Computed values

[rev-vdW-DF2] SnSiTe3 (space group P-31m, no. 162), -0.75% biaxial strain in the (0001) plane: volume = 30.9 Å3/atom
[r²SCAN+D3(BJ)] ZrTi2Se6 (space group C2/m): volume = 23.8 Å3/atom
[DFT-PBEsol] Pb3ZrTiRuO9 (space group Amm2, no. 38), +1.2% biaxial strain in the (100) plane: volume = 13.1 Å3/atom
[DFT-PBEsol] Pb3SeTe2 (space group P-3m1, no. 164): volume = 31.6 Å3/atom
[SevenNet-l3i5 (machine-learned potential)] Cs2LiMnCl6 (space group Fm-3m, no. 225): volume = 27.1 Å3/atom
[DFT-r2SCAN] K2HfHF5 (space group Amm2, no. 38), at 4 GPa: volume = 12.5 Å3/atom
[DFT-PBEsol] ordered AlP0.5Sb0.5 (space group I-42d, no. 122), -1.6% uniaxial strain along [100]: volume = 24.3 Å3/atom
[TM] ordered Sn0.5Ge0.5Se (space group C2/m, no. 12), -2% uniaxial strain along [0001]: volume = 23.8 Å3/atom
[DFT-PBEsol] PbTiH4 (space group R-3m, no. 166): volume = 10.6 Å3/atom
[DFT (LDA)] Ir2Ni2Ge3Si (space group Pm, no. 6), +1.5% biaxial strain in the (010) plane: volume = 14.0 Å3/atom
[MACE-MPA-0 (machine-learned potential)] Rb2Al2Se3S (space group P1, no. 1), at 2 GPa: volume = 28.7 Å3/atom
[PET-OMat-S (machine-learned potential)] MnCoPd2Ni8 (space group P-1, no. 2), +2.4% biaxial strain in the (001) plane: volume = 12.2 Å3/atom
[optB88-vdW] C5H3At2N (space group Fmm2, no. 42): volume = 16.6 Å3/atom
[PET-OMAD-S+D3(BJ) (machine-learned potential)] C20H8S2 (space group P21/c, no. 14), at 4.5 GPa: volume = 8.5 Å3/atom; vs experiment: C20H8S2 (P21/c) at ambient pressure: volume = 10.75 Å³/atom (173 K, diffraction)
[PET-OMat-S (machine-learned potential)] Ru2PdNi3GeSi2 (space group Amm2, no. 38), Amm2 order with 33% unlike pairs: volume = 12.7 Å3/atom
[SevenNet-0 (machine-learned potential)] Nb2Pd3Ag (space group P4mm, no. 99): volume = 16.7 Å3/atom